We ran rev-vdW-DF2 on B4N2PSb (Cm, no. 8) (under biaxial strain of -1% in the (100) plane) and found that its average volume per atom is 11.3 Å3/atom.
When C20H14F4O4 (P-1, no. 2) (external pressure of 2 GPa) is calculated with r²SCAN+D3(BJ), the average volume per atom is 8.8 Å3/atom. Measurements on C20H14F4O4 (P-1) at ambient pressure find a volume of 10.13 Å³/atom (203 K, diffraction).
When Pt6TaGe (P4/mmm, no. 123) is calculated with optB88-vdW, the average volume per atom is 16.0 Å3/atom.
We ran HSE on YIn2ScN4 (Pmm2, no. 25) and found that its average volume per atom is 15.8 Å3/atom.
We ran GGA-PBEsol on Mg3CdSe4 (I-42m, no. 121) and found that its average volume per atom is 26.6 Å3/atom.
We ran GGA-PBEsol on TiGeO4 (Cmmm, no. 65) and found that its average volume per atom is 9.9 Å3/atom.
We ran PET-MAD-S 1.6 (machine-learned potential) on Nb2MoO8 (Cmm2) and found that its average volume per atom is 14.0 Å3/atom.
We ran PET-MAD-S 1.6 (machine-learned potential) on SnPd2Pt (P4/mmm, no. 123) and found that its average volume per atom is 16.1 Å3/atom.
When C7F9N (Fdd2, no. 43) is calculated with rVV10, the average volume per atom is 12.4 Å3/atom.
When Cd2SeTe (P3m1) is calculated with optB88-vdW, the average volume per atom is 32.7 Å3/atom.
When Ag2GeSiTe4 (Fmm2) (+2% uniaxial strain along [001]) is calculated with PET-OMat-S (machine-learned potential), the average volume per atom is 32.2 Å3/atom.
We ran r²SCAN on Ca4GaTaO8 (Cmmm) and found that its average volume per atom is 12.8 Å3/atom.
When SnGe7C2 (I-4m2) is calculated with GGA-PBEsol, the average volume per atom is 19.0 Å3/atom.
When Ni3Pt2Co3 (R-3m, no. 166) is calculated with MACE-MPA-0 (machine-learned potential), the average volume per atom is 12.5 Å3/atom.
We ran GGA-PBEsol on In4Cu4Pd4Ti2ZrHf (I-42m, no. 121) and found that its average volume per atom is 16.0 Å3/atom.
When Cu2MoTaTi2 (P4mm, no. 99) is calculated with BLYP, the average volume per atom is 15.9 Å3/atom.